First-principles data

Compound, Symmetry, System, Method, Calculated electronic band gap [eV], measured
InBa2SbSe5, Cmc21, -, DD-r2SCANH with spin-orbit coupling, 1.71, band gap 1.92 eV (powder)
Zr3Y2O9, P-1, -, hybrid DFT (HSE06), 5.44, -
Ta3Pb2TlO10, Pmm2, -, DD-r2SCANH with spin-orbit coupling, 4.07, -
Zr3C2Bi2, R-3m, -, r2SCAN+rVV10, 0.00, -
BiTlNa2, Fm-3m, -, hybrid DFT (HSE06), 0.31, -
HgZnCl4, P-42c, -, HSE06+D3, 3.93, -
ordered In0.5Al0.5O, P213, -, hybrid DFT (HSE06), 2.19, -
Tl3Sr, Pm-3m, -, DFT-PBE, 0.00, -
CuAgLi2Te2, Pmc21, -, hybrid DFT (HSE06), 1.57, -
LaPbO2Cl, Cmcm, -, DD-RSH-CAM with spin-orbit coupling, 4.70, -
BaAlO4B, P3, -, DFT-PBEsol, 3.91, -
HgCsI2Br, Pmm2, -, r2SCAN+rVV10, 1.91, -
NaLa(SO4)2·H2O, P3121, -, DFT (r2SCAN), 5.59, -
Sc4NaSe5, R-3m, -, r2SCAN+rVV10, 0.00, -
Pb2SrSe3, P-3m1, -, hybrid DFT (HSE06), 1.51, -
beta-SeO2, Pmc21, start: r²SCAN, GW (G0W0@r2SCAN), 5.88, -
PbLiF3, R3c, -, an optimally tuned hybrid with spin-orbit coupling, 6.80, -
lead hafnate, R3c, -, r2SCAN+rVV10, 3.39, "PbHfO3 (perovskite, Pbam): band gap 3.4 eV (optical measurement)"
cubic potassium hexabromoplatinate(IV), Fm-3m, -, hybrid DFT (HSE06), 1.93, -
scheelite-type lanthanum arsenate, -, -, hybrid DFT (HSE06), 6.35, -
Li2AgBiSe3, R3m, -, hybrid DFT (HSE06), 0.96, -
Pb6SnC7O21, P63, -, DFT (r2SCAN), 3.27, -
AlInAg2Te4, I-4, -, DD-RSH-CAM with spin-orbit coupling, 1.61, -
aluminum oxyhydroxide, R3m, -, r2SCAN+rVV10, 6.69, -
SrMg2As2, I4/mmm, -, evGW0, 1.35, -
BeZnB2O5, P21/c, -, DFT (r2SCAN), 4.68, -
potassium hydrosulfide, R3m, -, hybrid DFT (HSE06), 4.50, -
SnGa8Cs3, I-4m2, -, DFT (r2SCAN), 0.00, -
strontianite (strontium carbonate), Pnma, -, hybrid DFT (HSE06), 6.45, -
MgTeO4, P2/c, -, DD-r2SCANH with spin-orbit coupling, 5.27, -
Y3InSb4O16, P2, -, hybrid DFT (HSE06), 3.63, -
BaSr2GeBr2, P-3m1, -, hybrid DFT (HSE06), 0.87, -